According to HSE06, an isolated sheet of stannic selenide (SnSe2) has a calculated lowest direct bandgap of 1.787 eV.
At the PBE level, TbNiSi [No. 62] shows a formation energy of -0.8 eV atom⁻¹.
According to RPBE, Pb4Mg2Se4TeS [No. 38] has a calculated electronic band gap of 0.7 eV.
According to PW91, xifengite (Fe5Si3) ((0001)-plane biaxial strain: +2%) has a magnetization M of 1.0 Bohr magnetons per atom. In experiments on unstrained Fe5Si3 (D8_8 (Mn5Si3 type), P63/mcm), the saturation moment per atom is 0.606 μB (0 K).
At the LAK level, RuCoIrSi6 [No. 44] shows a DOS within ~0.2 eV of E_F of 0.304 states/eV per atom.
At the PBE level, Sc2GaAlN4 [No. 25] shows an atomic volume of 12 Å3/atom.
At the GW (G0W0@PBEsol) level, NaAlTe2 [No. 140] (uniaxial strain ε = +3% along [100]) shows a calculated electronic band gap of 2.1 eV.
At the PBE+D3 level, β-InSe [P63/mmc] (started as P63/mmc) shows a calculated lowest direct bandgap of 0.267 eV. When it is measured, the band gap is 1.34 eV (as the energy of the lowest free exciton, at 17 K, by optical absorption, on a single crystal).
According to PET-MAD-S 1.6 (machine-learned potential), Y2BiP3 [No. 187] has an incompressibility of 78 GPa.
According to HSE06, 2H-indium monoarsenide has a calculated lowest direct bandgap of 0.516 eV. In the lab, InAs (wurtzite, P63mc) shows a band gap of 0.44 eV (nanostructure, 300 K, polarized photocurrent spectroscopy).
According to r2SCAN, Cu2O [Pn-3m] has a hole effective mass m_h* harmonically averaged over directions of 0.437 m_e, a Hill-averaged shear modulus G_H of 8.64 GPa, an E_Hill of 25.36 GPa, an elastic modulus C11 of 145.9 GPa and an elastic modulus C12 of 122.0 GPa. Measurements on it find a hole mass of 0.58 m_e (cyclotron resonance), a shear modulus of 10.35 GPa (cuprite), a Young's modulus of 30.12 GPa, a C11 of 121 GPa and a C12 of 100.3 GPa (pulse-echo).
According to PET-MAD-S 1.6 (machine-learned potential), BaWO3 [Pm-3m] has an atomic volume of 13 Å3/atom.
At the PBE+D3(BJ) level, Zr4SSe5Te2 [No. 6] shows a DOS within ~0.4 eV of E_F of 0.456 states/eV per atom.
At the Stillinger-Weber (force field) level, CdZn2S3 [No. 146] (+2% (0001) biaxial strain, out-of-plane dimension fixed) shows a strain-induced change in total energy of 10.22 meV atom⁻¹ and a direction-averaged in-plane stress σ_ip (positive for tension) of 3.659 GPa.
According to PBE0@PBE, As2SiO5 [No. 36] has a calculated lowest direct bandgap of 5.497 eV.
At the PBE0 level, 2H-stannic sulfide [No. 164] (under +4.5% shear between [11-20] and [1-100]) shows a calculated electronic band gap of 2.4 eV. In experiments on SnS2 (P-3m1), the band gap is 2.2 eV (n-type).